{"compound": "periclase (magnesium monoxide)", "system": "(110) surface plane, 4.5 Å film", "method": "PBE0@PBE", "E_vac − E_VBM [eV]": 6.13, "expt.": "MgO (Fm-3m): ionisation energy 9.1 eV (UPS)"}
{"compound": "Na3Ag2Cl5(010) surface", "space_group": "No. 71", "system": "8.3 Å film", "method": "PBE0+D3(BJ)", "E_vac − E_VBM [eV]": 6.39}
{"compound": "TiO2 (titanium(IV) oxide)", "space_group": "No. 62", "system": "(001) surface plane, 4.5 Å film", "method": "LDA", "E_vac − E_VBM [eV]": 6.58, "expt.": "TiO2 (P42/mnm): ionisation energy 7.36 eV (single crystal, (001) face, photoelectron spectroscopy)"}
{"compound": "SnGe4Se2Te3", "space_group": "Cm", "system": "(010) surface, 4.1 Å film", "method": "rSCAN", "E_vac − E_VBM [eV]": 4.77}
{"compound": "Ga2SbBi(11-20) surface", "space_group": "No. 160", "system": "4.5 Å film", "method": "r²SCAN", "E_vac − E_VBM [eV]": 4.77}
{"compound": "CaMoO4 (calcium molybdenum oxide)", "system": "(001) slab, about 8 Å thick, with S for the outermost O", "method": "HSE06@PBE", "E_vac − E_VBM [eV]": 7.11}
{"compound": "LiAg3Cl4", "space_group": "C2/m", "system": "(100) surface, 19.1 Å film", "method": "HSE06@PBE", "E_vac − E_VBM [eV]": 7.16}
{"compound": "Pb2SSe", "space_group": "R-3m", "system": "(11-20) surface, 4.3 Å film", "method": "PBE", "E_vac − E_VBM [eV]": 4.82}
{"compound": "cubic dilithium sulfide(111) surface", "system": "13.2 Å film", "method": "PBEsol", "E_vac − E_VBM [eV]": 4.67}
{"compound": "CuPt-ordered In0.5Ga0.5As(11-20) surface", "system": "8.4 Å film", "method": "PBE+D3(BJ)", "E_vac − E_VBM [eV]": 4.94}
{"compound": "ordered Mo0.5W0.5Se2", "space_group": "No. 12", "system": "free-standing 2D crystal, 1 layer", "method": "rev-vdW-DF2", "E_vac − E_VBM [eV]": 5.24}
{"compound": "AgP2BiSe6", "space_group": "No. 148", "system": "free-standing 2D crystal, 1 layer", "method": "HSE06@PBE", "remark": "doubtful", "E_vac − E_VBM [eV]": 6.26}
{"compound": "InGaAlSb3(11-20) surface", "space_group": "No. 156", "system": "4.4 Å film", "method": "HSE06", "E_vac − E_VBM [eV]": 5.34}
{"compound": "Li9Bi2Sb(001) surface", "space_group": "No. 71", "system": "21.0 Å film", "method": "BLYP", "E_vac − E_VBM [eV]": 3.67}
{"compound": "PbO (plumbous oxide)", "space_group": "No. 129", "system": "free-standing 2D crystal, 2 layers", "method": "rVV10", "E_vac − E_VBM [eV]": 4.47}
{"compound": "Cs2PtCl3I3", "space_group": "R3m", "system": "(11-20) surface, 8.0 Å film", "method": "PBEsol", "E_vac − E_VBM [eV]": 5.75}
{"compound": "InGaS3(11-20) surface", "space_group": "No. 161", "system": "9.7 Å film", "method": "PW91", "E_vac − E_VBM [eV]": 6.32}
{"compound": "Li3Ga2AlO6(100) surface", "space_group": "No. 12", "system": "8.6 Å film", "method": "HSE06@PBE", "E_vac − E_VBM [eV]": 6.50}
{"compound": "zinc-blende InSb", "space_group": "F-43m", "system": "(110) surface, 9.3 Å film", "method": "LDA", "E_vac − E_VBM [eV]": 4.79, "expt.": "ionisation energy 4.77 eV (single crystal, (110) face, photoelectric threshold)"}
{"compound": "SnF2", "space_group": "P41212", "system": "(001) surface, 6.4 Å film", "method": "PBE0@PBE", "E_vac − E_VBM [eV]": 6.74}
{"compound": "Bi2O2Te (bismuth oxytelluride)", "space_group": "No. 139", "system": "(101) surface plane, 11.5 Å film", "method": "PBE+D4", "E_vac − E_VBM [eV]": 4.02}
{"compound": "zinc-blende SiGe", "space_group": "F-43m", "system": "(110) surface, 5.9 Å film, hydrogen-capped", "method": "PBEsol", "E_vac − E_VBM [eV]": 4.69}
{"compound": "alpha-cristobalite SiO2", "space_group": "P43212", "system": "(001) surface, 5.3 Å film", "method": "PBE", "E_vac − E_VBM [eV]": 7.46, "expt.": "SiO2 (amorphous): ionisation energy 9.4 eV"}
{"compound": "wurtzite aluminum monophosphide(10-10) surface", "system": "10.0 Å film", "method": "r²SCAN+D3(BJ)", "E_vac − E_VBM [eV]": 5.93}